Computed values

When a Cu substitutional on Co (Cu_Co) in fluorite-type cobalt disilicide (space group Fm-3m, cubic) (1 in 8) is calculated with DFT-PBE, the density of states within about 0.4 eV of the Fermi level is 0.286 states/eV per atom.
When a Ga substitutional on Si (Ga_Si) in SnSiS₂Se₂ (space group C2, monoclinic) (under +3% of biaxial strain in the (001) plane ({110} on the underlying tetragonal axes), 1 in 5) is calculated with DFT-PBEsol, the substitution energy is 1.15 eV.
When a neutral O interstitial in L12 Ni3Pd (space group Pm-3m) (32-atom cell) is calculated with DFT-PBE, the density of states within about 0.4 eV of the Fermi level is 1.515 states/eV per atom, the spin polarisation near the Fermi level is -63.91 % and the largest spin moment on one atom is 0.724 μB.
We ran rVV10 on a Sc substitutional on Sb (Sc_Sb) in Bi₄Sb₂Te₉ (space group P-1, triclinic) (1 in 4) and found that its theoretical widest gap near the Fermi level is 0.484 eV and its theoretical gap between filled and empty levels is 0.484 eV.
When a 2D form of In₂Sb₂Se₃Te₃ (space group Cm, monoclinic) (1 layer) is calculated with PBE+D3(BJ), the ionization energy is 5.43 eV.
We ran DFT (LDA) on the (001) surface of Ta2NbGe3Si3 (space group C2) (13.4 Å film) (remark: doubtful: it includes the strain energy of another functional's geometry) and found that its surface energy is 2.46 J/m².
We ran DFT (LDA) on a Pb substitutional on Ga (Pb_Ga) (site 5 of 5) in gallium aluminum nitride (Ga₅AlN₆) (space group P3m1, trigonal) (1 in 20) (remark: doubtful: it includes the strain energy of another functional's geometry) and found that its substitution energy is 4.53 eV.
We ran PBE+D3(BJ) on zirconium titanium telluride (Zr₃TiTe₈) (space group P2/m, monoclinic) and found that its formation energy is -0.84 eV per atom.
We ran DFT (LDA) on La₁₀Sn₆ICl (space group P-31m, trigonal) (remark: doubtful: it includes the strain energy of another functional's geometry) and found that its formation energy is -1.00 eV per atom.
When the (100) surface of orthorhombic dinickel silicide (7.4 Å film) is calculated with revPBE, the work function is 4.36 eV. As measured, Ni2Si (Pnma) has a work function of 4.94 eV.
When the (100) surface of cobalt nickel silicide (Co₂NiSi₆) (space group Immm, orthorhombic) (7.5 Å film) is calculated with DFT-PBEsol, the mean distance to the nearest neighbour is 2.298 Å, the distance between the film's outermost nuclei is 5.803 Å and the shortest distance between two atoms is 2.270 Å.
We ran DFT-PBEsol on a 2D form of Ge₂SSe and found that its theoretical widest gap near the Fermi level is 1.029 eV and its theoretical gap between filled and empty levels is 1.029 eV.
When the (100) surface of Ta-V compound TaV (space group Cmmm, orthorhombic) (4.8 Å film) is calculated with DFT (LDA) (remark: doubtful: it includes the strain energy of another functional's geometry), the surface energy is 2.67 J/m².
We ran PBE+D3(BJ) on a neutral Cs-site vacancy (V_Cs) in cesium lanthanum sulfide (CsLaS₂) (space group R-3m, rhombohedral) (under +2% of biaxial strain in the (0001) plane (on the ordered crystal's own axes), 28-atom cell) and found that its net spin moment of the cell is 0.921 μB and its largest spin moment on one atom is 0.094 μB.
We ran DFT-HSE06 on hawleyite (cadmium sulphide) and found that its theoretical smallest direct gap is 2.191 eV. When CdS (F-43m) is measured, the band gap is 2.42 eV (sphalerite, 298 K).
We ran DFT-PBE on Bi substituting for Mo (next to 6 S) in MoSeS (space group P-3m1) (1 in 12) (remark: doubtful) and found that its net spin moment of the cell is 0.002 μB and its largest spin moment on one atom is 0.000 μB.
When the (100) surface of dizirconium silicide (space group I4/mcm, tetragonal) (13.1 Å film) is calculated with DFT-PBE, the density of states within about 0.2 eV of the Fermi level is 0.730 states/eV per atom.
We ran DFT-PBE on a neutral N vacancy in CuAu-ordered GaAlN2 (space group P-4m2) (32-atom cell, from the pure elements) and found that its formation energy is 4.52 eV.
We ran DFT-PBE on the (11-20) surface of lithium manganese sulfide (LiMnS₂) (space group R-3m, rhombohedral) (3.5 Å film) (remark: not the ground state) and found that its work function is 4.83 eV.
When NaCl-type tin monosulfide is calculated with mBJ, the theoretical band gap is 0.00 eV. In the lab, SnS (orthorhombic, Pnma) shows a band gap of 1.08 eV.
We ran DFT-HSE06 on TeO2 (space group P43212) and found that its theoretical smallest direct gap is 4.258 eV. Experiment gives TeO2 (P43212) a smallest direct gap of 3.79 eV (alpha-TeO2 (paratellurite), powder, diffuse reflectance spectroscopy).
When the (100) surface of GaAl₂N₂As (space group P2₁, monoclinic) (10.3 Å film) is calculated with PBE+D3(BJ), the electron affinity is 3.83 eV.
When a sheet of As2Se3 (space group C2/m) (1 layer) is calculated with PBE0@PBE, the ionization energy is 5.77 eV.
We ran WC on a Hf substitutional on Y (Hf_Y) in yttrium orthoaluminate (space group R32, rhombohedral) (1 in 8) and found that its theoretical widest gap near the Fermi level is 3.675 eV and its theoretical gap between filled and empty levels is 0.239 eV.
When a (110) surface slab of Lu-Au-Sn compound LuAuSn (about 7 Å thick, with Zn for the outermost Au) is calculated with DFT (LDA), the electron affinity is 4.23 eV.
When YAlIn2N4 (space group Cmmm) is calculated with DFT-PBE, the mean distance from In to its 6 nearest neighbours is 2.314 Å.
We ran PBE+D3 on a P substitutional on Se (P_Se) in SnSSe (space group P2/m, monoclinic) (1 in 8) and found that its theoretical widest gap near the Fermi level is 0.568 eV and its theoretical gap between filled and empty levels is 0.055 eV. Experimentally, SnSSe (alloy, P-3m1) has a band gap of 1.59 eV (nanostructure, diffuse reflectance).
We ran DFT (LDA) on a 2D form of GeSb₂S₂Te₂ and found that its lattice constant a is 3.987 Å and its height between the outermost atoms is 10.08 Å.
We ran DFT (LDA) on a 2D form of 3R-molybdenum disulphide (3 layers) and found that its theoretical band gap is 0.93 eV.
We ran DFT-PBEsol on a Zn substitutional on Fe (Zn_Fe) (next to 8 Co and 4 Fe) in Fe-Co-Ni compound Fe₅Co₂Ni₃ (space group P4/mmm, tetragonal) (20% Zn) and found that its lattice constant a is 2.499 Å, its lattice constant c is 17.45 Å, its mean distance from the doped site to its 12 nearest neighbours is 2.523 Å and its change in volume per atom is 1.224 %.
When a 2D form of VPBr (space group P6₃mc, hexagonal) (3 layers) is calculated with DFT (LDA), the magnetic moment is 0.08 μB per atom.
When the (110) surface of strontium calcium fluoride (SrCa₂F₆) (space group Immm, orthorhombic) (13.0 Å film) is calculated with DFT-PBE, the electron affinity is 1.38 eV.